orthorhombic Ti$_3$MoC$_3$N (space group #38) was studied in WC, where its near-Fermi-level density of states (DOS, window half-width ≈ 0.2 eV) equals 0.376 states/eV per atom.
Hf4AuGaN2 (space group P-6m2) was studied in DFT (LDA), where its calculated bandgap equals 0.0 eV.
orthorhombic WCo (space group #51) (-0.75% isotropic strain within the (001) plane) was studied in DFT (PBEsol), where its V/N equals 13 Å³ per atom.
wolframite-type NiMoO$_4$ (-1% isotropic strain within the (001) plane) was studied in r²SCAN+rVV10 (remark: not the ground state), where its largest single-site spin moment (m$_{max}$) equals 1.632 Bohr magnetons, its energy relative to the unstrained structure equals 1.931 meV/atom and its average in-plane stress (σ$_{xx}$ + σ$_{yy}$)/2 (tensile > 0) equals -3.000 GPa. Experimentally, unstrained NiMoO4 (C2/m) has an ordered moment of 1.45 μB (for Ni, 1.5 K, neutron powder diffraction).
Within rVV10, trigonal SnBi$_4$Se$_7$ (space group #164) is found to have a VRH shear modulus G of 22.94 GPa, a VRH-averaged elastic modulus E of 57.81 GPa, an elastic stiffness constant C$_{11}$ of 82.46 GPa, an elastic stiffness constant C$_{12}$ of 24.28 GPa and an elastic stiffness constant C$_{13}$ of 26.96 GPa.
Within DFT (PBEsol), Ca4SbTe2Cl (space group I4/mmm) is found to have an elastic stiffness constant C$_{13}$ of 14.26 GPa, an elastic stiffness constant C$_{33}$ of 64.28 GPa, an elastic stiffness constant C$_{44}$ of 17.01 GPa, a ν (Hill average) of 0.240, a polycrystalline P-wave velocity of 4.119 km s⁻¹ and a polycrystalline transverse sound velocity of 2.408 km s⁻¹.
tetragonal Sr$_2$TiRuO$_6$ (space group #87) (at a pressure of 20 GPa) was studied in DFT (PBEsol), where its calculated bandgap equals 0.0 eV.
hexagonal CsICl$_2$ (space group #194) was studied in DFT (r2SCAN), where its formation energy from the elements equals -1.3 eV/atom. In the lab, CsICl2 (R-3m) shows a formation enthalpy of -511 kJ/mol (powder, reaction calorimetry with aqueous silver nitrate).
Within DFT (r2SCAN), rhombohedral Pb$_3$Mg$_2$S$_5$ (space group #166) is found to have a formation energy from the elements of -1.0 eV/atom.
Within HISS, cubic LiRu$_2$Si (space group #225) (with the lattice vectors of LiCo$_2$Si) is found to have a near-Fermi-level density of states (DOS, window half-width ≈ 0.2 eV) of 0.586 states/eV per atom and a mean magnitude of the group velocity on the Fermi surface of 7.832 10⁵ m/s.
cubic TaMnIrAl (space group #216) (uniaxially strained by +1.5% along [111], zero transverse strain) was studied in hybrid DFT (HSE06), where its calculated bandgap equals 0.9 eV.
Within hybrid DFT (HSE06), rhombohedral MgGe$_2$Zn$_2$O$_5$ (space group #160) is found to have a calculated min. direct gap of 1.572 eV and a directionally averaged hole effective mass (harmonic mean) of 0.811 m_e.
Within PET-OMAD-S (machine-learned potential), tetragonal Cu$_3$PS$_4$ (space group #121) is found to have a V/N of 17 Å³ per atom. Measurements on Cu3PS4 (Pmn21) find a volume of 17.52 Å³/atom (diffraction).
monoclinic Be$_2$Cl$_3$I (space group #8) was studied in r²SCAN+D3(BJ), where its electron band mass equals 0.67 m_e.
Within PET-MAD-S 1.6 (machine-learned potential), SrLaPt2P2 (space group P-3m1) is found to have a formation energy from the elements of -1.4 eV/atom.
Within optPBE-vdW, rhombohedral EuOH (space group #166) (-4.5% isotropic strain within the (0001) plane) is found to have a largest single-site spin moment (m$_{max}$) of 6.058 Bohr magnetons, an energy relative to the unstrained structure of 41.37 meV/atom and an average in-plane stress (σ$_{xx}$ + σ$_{yy}$)/2 (tensile > 0) of -11.03 GPa.
rhombohedral Ti$_3$Si$_4$C$_7$ (space group #160) (-1% isotropic strain within the (10-10) plane) was studied in PET-OMat-S (machine-learned potential), where its energy relative to the unstrained structure equals 2.850 meV/atom and its average in-plane stress (σ$_{xx}$ + σ$_{yy}$)/2 (tensile > 0) equals -3.986 GPa.
Within rev-vdW-DF2, LaPtGe2Si (space group I4mm) (remark: without LO-TO splitting) is found to have a highest phonon wavenumber at q = 0 (without LO–TO splitting) of 354 cm⁻¹.
Within PET-OMAD-S (machine-learned potential), monoclinic InMoO$_4$F (space group #12) is found to have a lowest q = 0 optical phonon frequency ν$_{opt}$ (minus sign if imaginary) of 18.92 cm⁻¹.
Within N12-SX, tetragonal CuAlTe$_2$ (space group #115) is found to have a calculated bandgap of 1.7 eV. In experiments on CuAlTe2 (I-42d), the band gap is 2.06 eV.
Within r²SCAN+D3(BJ), monoclinic In$_3$GaTe$_2$S$_2$ (space group #8) is found to have an electron band mass of 0.22 m_e.
tetragonal SnGe$_7$ (space group #115) was studied in DFT (r2SCAN) (remark: without LO-TO splitting), where its highest phonon wavenumber at q = 0 (without LO–TO splitting) equals 278 cm⁻¹. As measured, Ge0.875Sn0.125 (alloy, diamond cubic, biaxially strained, Fd-3m) has a highest zone-centre phonon of 295 cm⁻¹ (film, 125 K, Raman spectroscopy).
monoclinic CsAgSn$_2$O$_3$ (space group #5) was studied in DFT (PBEsol), where its polycrystalline transverse sound velocity equals 1.307 km s⁻¹ and its Debye temperature from elastic constants equals 153.7 K.
MnCoRhSn (space group Pmmm) was studied in MACE-MPA-0 (machine-learned potential) (remark: without LO-TO splitting), where its highest phonon wavenumber at q = 0 (without LO–TO splitting) equals 240 cm⁻¹.
orthorhombic IrRh$_2$Zn (space group #65) was studied in hybrid DFT (HSE06) (remark: without LO-TO splitting), where its highest phonon wavenumber at q = 0 (without LO–TO splitting) equals 245 cm⁻¹.
Na2YBiTe3Se (space group Pm) (+2% biaxial strain in the (010) plane, other dimensions held) was studied in hybrid DFT (HSE06), where its calculated bandgap equals 2.1 eV.
cubic TaW$_2$Mo (space group #216) was studied in DFT (PBEsol), where its calculated bandgap equals 0.0 eV.
tetragonal BaCa$_3$Te$_4$ (space group #123) was studied in DFT (PBEsol), where its elastic stiffness constant C$_{13}$ equals 12.12 GPa, its elastic stiffness constant C$_{33}$ equals 89.57 GPa, its elastic stiffness constant C$_{44}$ equals 15.10 GPa, its ν (Hill average) equals 0.254, its polycrystalline P-wave velocity equals 3.786 km s⁻¹ and its polycrystalline transverse sound velocity equals 2.174 km s⁻¹.
monoclinic Bi$_2$Te$_2$Se (space group #12) was studied in optB86b-vdW (remark: doubtful: the gap is so narrow that the bands may be crossed or inverted), where its calculated bandgap equals 0.1 eV. Experimentally, Bi2Te2Se (R-3m) has a band gap of 0.3 eV.
Within DFT (PBEsol), monoclinic ZnSn (space group #12) is found to have a volumetric mass density of 7.211 g/cc, an avg. NN distance r$_{NN}$ of 2.830 angstrom, a length of lattice vector a of 6.084 angstrom, a cell parameter along the b axis of 3.534 angstrom, a cell parameter along the c axis of 4.422 angstrom and a β angle of the conventional unit cell of 116.9 degrees.
orthorhombic SrSnO$_3$ (space group #74) was studied in LC-ωPBE, where its calculated bandgap equals 9.0 eV. In the lab, SrSnO3 (Pnma) shows a band gap of 3.88 eV (powder, optical absorption edge).
rhombohedral MgCdZnO$_3$ (space group #160) was studied in r²SCAN+rVV10, where its formation energy from the elements equals -1.9 eV/atom.